DFT results

Q: What does HSE06@PBE give for CuAu-ordered GaP$_{0.5}$As$_{0.5}$ ((100)-plane biaxial strain: +2%, cell clamped out of plane)?
A: The computed energy gap is 1.15 eV.
Measurements on unstrained GaP0.5As0.5 (alloy, F-43m) find a band gap of 2.0 eV (300 K).